Simulation summary

Formula  Space group  experiment  Functional  Result
SiGeO4  I-4m2  -  r2SCAN meta-GGA  lowest ω_opt(Γ) (< 0 if imaginary) 268.3 cm-1; κ_l,avg (300 K) 37.61 W/(m K); phonon thermal conductivity κ_ph in the plane normal to c at 300 K 38.00 W/(m K); c-axis κ_lat at 300 K 36.82 W/(m K); mean phonon thermal conductivity κ_ph at 300 K, excluding phonon-isotope scattering 38.59 W/(m K)
Al4NP3  P-4m2  -  GFN1-xTB (tight binding)  lowest ω_opt(Γ) (< 0 if imaginary) 98.43 cm-1
BaAu2O4  I4_1/a  volume 15.14 Å³/atom (diffraction)  r2SCAN+D3(BJ)  volume per atom 15.2 Å^3/atom
ZrTi3C2  Pm  -  r2SCAN meta-GGA  volume per atom 14.2 Å^3/atom